## Ni2Ta2GeSi (010) (Pmc2_1), t_film = 14.1 Å
HSE06 results
computed E_g: 0.0 eV

## SrCa5O6 (C2/m), (010) surface, 10.3 Å film
r²SCAN+D3(BJ)-ATM results
remark: doubtful: it includes the strain energy of another functional's geometry
surface formation energy: 1.9 J m⁻²

## Pt2YCa (P4/mmm), Pt_Ca (q = 0), 32 atoms per supercell, pure elements as reference
r²SCAN+SOC results
remark: doubtful: it includes the strain energy of another functional's geometry
formation energy: 1.9 eV

## MgV2O6 (C2/m)
r2SCAN results
enthalpy of formation: -2.7 eV atom⁻¹
measured: formation enthalpy -526.19 kcal/mol (298 K)

## Ca6SnSiNF (F-43m)
PBEsol results
remark: doubtful: the cell and its end members may not have kept one structure
ΔH_mix relative to Ca6Sn2NF (Fm-3m) and Ca6Si2NF (Fm-3m): 5.208 meV atom⁻¹

## V3HfO8 (Cm), Va_V (q = 0) (site 2 of 3), supercell of 36 atoms
r²SCAN+D3(BJ) results
density of states N(E) averaged over approximately E_F ± 0.4 eV: 0.078 states/eV per atom
spin polarization near the Fermi level: 75.60 %
net magnetic moment of the simulation cell (spin only): 4 Bohr magnetons
highest spin moment of any atom: 0.852 Bohr magnetons

## Hg4SeTe3 (Pmn2_1)
LDA results
computed HOMO-LUMO gap: 0.026 eV

## Sc2Zn2O5 (P-3m1), (10-10) surface, 5.5 Å film
PBEsol results
surface formation energy: 0.9 J m⁻²

## K2RbCsCl4 (P2/m), Cl_i (q = 0), 32 atoms per supercell, pure elements as reference
PBEsol results
formation energy: 0.9 eV

## HfZr3Fe4Cu2 (P1)
PET-OMat-S (machine-learned potential) results
K_0: 139 GPa

## Ga3SeS2 (Cm), isolated sheet, 2-layer
LDA results
computed smallest valence-to-conduction band gap at the same k-point: 1.645 eV

## MgTi4N5 (Immm)
r²SCAN+rVV10 results
volume: 9 Å^3/atom

## MgCaBa3 (010) (Cmcm), t_film = 12.1 Å
HSE06 results
remark: doubtful: it includes the strain energy of another functional's geometry
surface formation energy: 0.3 J m⁻²

## ZnNiRhTa (100) (I-4m2), t_film = 7.7 Å
WC results
E_vac − E_F: 4.2 eV

## tantalum diarsenide (010) (C2/m), t_film = 6.7 Å
HISS results
computed E_g: 0.0 eV

## RhLiNa2H6 (110) (Fm-3m), t_film = 5.1 Å
HSE06 results
slab thickness between the outermost nuclei: 4.660 Å
separation of the closest pair of atoms: 1.607 Å

## Co8W (001) (I4/mmm), t_film = 7.0 Å
r2SCAN results
remark: doubtful
E_vac − E_F: 4.4 eV

## Ti3Ge (Pm-3n), v_Ti (q = 0), supercell of 32 atoms
HSE06 results
density of states N(E) averaged over approximately E_F ± 0.4 eV: 0.933 states/eV per atom

## PdIr2Si2 (100) (P4/mbm), t_film = 10.5 Å
r²SCAN+SOC results
density of states N(E) averaged over approximately E_F ± 0.2 eV: 0.439 states/eV per atom

## Li2HOCl (P4mm), isolated sheet, 2-layer
HSE06+D3(BJ) results
remark: doubtful
electron affinity: 8.4 eV

## Al2IrSc (001) (Cmcm), t_film = 3.5 Å
TM results
computed E_g: 0.0 eV

## Cd4HgS2Se3 (Cm)
BLYP+D3 results
electron effective mass m*: 0.05 m₀

## Y6IrO12 (R-3)
PBEsol results
highest spin moment of any atom: 1.137 Bohr magnetons

## SnMgBaAs2 (100) (Cmc2_1), t_film = 6.8 Å
r2SCAN results
computed E_g: 0.0 eV

## AuPt5Mg2 (Pbam), v_Au (q = 0), 32 atoms per supercell, pure elements as reference
HSE06 results
remark: doubtful: it includes the strain energy of another functional's geometry
formation energy: 1.5 eV

## Pd2Co3Fe (11-20) (P3m1), t_film = 6.5 Å
HSEsol results
remark: doubtful: it includes the strain energy of another functional's geometry
surface formation energy: 1.8 J m⁻²

## CsRb4Br5 (I4/mmm), (110) surface, 10.4 Å film
PBEsol results
surface formation energy: 0.1 J m⁻²

## melilite-type dibarium magnesium disilicate
HSE06 results
lattice parameter along the a axis: 8.212 Å
c-axis length: 5.426 Å
density: 4.240 g/cm³
average nearest-neighbor distance: 1.826 Å
mean interatomic distance between barium and its 8 nearest neighbouring atoms: 2.799 Å
measured: a = 8.204, c = 5.406 Å (single crystal, single-crystal X-ray diffraction); Ba2MgSi2O7 (phase not stated): density 4.26 g/cm³ (Eu-doped)

## WTi2C2Si (P63/mmc), Sn substituting for Si, 1 in 8
AM05 results
remark: doubtful: it includes the strain energy of another functional's geometry
substitution energy: 0.6 eV

## Co4SrO8 (R-3m)
r2SCAN results
density of states N(E) averaged over approximately E_F ± 0.4 eV: 0.496 states/eV per atom
spin polarization near the Fermi level: -72.17 %
highest spin moment of any atom: 0.433 Bohr magnetons

## monocalcium silicate-walstromite, Sb_Si (site 1 of 3), sublattice concentration 1/6
HSE06 results
substitution energy: 7.1 eV

## Al3InSc2N6 (Pmm2), Zn_Al (site 3 of 3), sublattice concentration 1/12
PBEsol results
substitution energy: 4.0 eV